| crystal | space group | system | measured | method | result |
|---|---|---|---|---|---|
| Mg2SnSiAs4 | I-4 | +2% biaxial strain in the (100) plane | - | PET-MAD-S 1.6 (machine-learned potential) | volume 26.0 Å³/atom |
| gamma-TaNO | - | applied [100]–[010] shear of +2.25% | unstrained TaNO (C2/m): optical gap = 2.15 eV (roughly, at an unstated temperature) | DFT-HSE06 | computed energy gap 3.34 eV |
| Mn2TiS4 | #8 | (001) biaxial strain, ε = -0.8% | - | DFT-r2SCAN | magnetic moment per atom 1.41 μB/atom |
| In4AlN2As3 | #8 | - | - | DFT-PBEsol | density of states within about 0.2 eV of the Fermi energy 0.102 states/eV per atom |